Crystal  Space group  Case  Theory  Result  measured
ScRhB  P2/m  -  r2SCAN  shear modulus 103 GPa; Young's modulus 260 GPa  -
cadmium cobalt sulfide (CdCoS2)  No. 160  -  HSE06  theoretical band gap 2.87 eV  -
GeIr2O6  P-421m  -  r2SCAN  density 10.01 g/cm³; energy above competing phases 7 meV/atom; cohesive energy 5.14 eV/atom; states at Fermi level 0.30 per eV per atom  -
intermetallic LiNiPd2  No. 123  (1 0 1) slab  PBEsol  surface energy 1.80 J/m²  -
scandium fluoride (ScF3)  No. 190  -  DD-r2SCANH  excess of the least direct gap over the band gap by DD-r2SCANH 0.07 eV  -
barium ruthenium oxide (Ba2Ru3O9)  No. 197  (1 1 1) slab  r2SCAN  surface energy 1.00 J/m²  -
ordered CoI0.5Br1.5  No. 5  -  r2SCAN+U  shear modulus 6 GPa; Young's modulus 14 GPa  -
iron niobium oxide (FeNb2O7)  No. 13  -  r2SCAN+U+rVV10  volume 11.2 Å³ per atom  -
Sr2RhO5  Pna21  (010) surface  r2SCAN  surface energy 0.93 J/m²  -
LiCrB2O4F2  C2/c  -  r2SCAN+U  theoretical band gap 3.61 eV  -
gadolinium zirconium oxide (GdZrO4)  No. 2  -  r2SCAN  net moment 0.03 μB per atom  -
BaMnNi3ZnGaGeAs  No. 129  -  r2SCAN  density 6.96 g/cm³; energy above competing phases 59 meV/atom; cohesive energy 3.88 eV/atom; states at Fermi level 0.44 per eV per atom  -
ZnSbCl7  No. 14  -  r2SCAN+rVV10  density 3.05 g/cm³; energy above competing phases 7 meV/atom; cohesive energy 2.59 eV/atom  -
Ca2CuGe2As  No. 156  -  r2SCAN  theoretical band gap 0.00 eV  -
nickel chromium oxide (NiCr3O6)  No. 7  -  r2SCAN+U  volume 9.6 Å³ per atom  -
ZrSn2O6  Pca21  -  r2SCAN+rVV10  net moment 0.00 μB per atom  -
SiAs2S5  No. 5  -  r2SCAN+rVV10  energy of formation -0.32 eV per atom  -
gallium titanium oxide (Ga3TiO6)  No. 11  -  r2SCAN+U  net moment 0.00 μB per atom  -
iron chromium oxide (Fe3CrO6)  No. 206  -  r2SCAN+U, by a search for non-collinear orders  net moment with spins free to turn 0.00 μB per formula unit  -
CuSiO3  No. 62  -  HSE06  theoretical band gap 3.90 eV  CuSiO3 (dehydrated dioptase, R-3): band gap 3.52 eV (powder, 300 K, UV-VIS reflectance)
gold indium tin silicide (Au2InSn2Si3)  No. 164  -  r2SCAN  volume 22.9 Å³ per atom  -
intermetallic Th8PaNi18Ir27  No. 191  -  r2SCAN  shear modulus 99 GPa; Young's modulus 261 GPa  -
intermetallic Sc2Mn3Fe  No. 194  (0001) slab  PBEsol  work function 2.86 eV  -
LiGa4GeSb3  No. 215  -  r2SCAN+D4  bulk modulus 56 GPa  -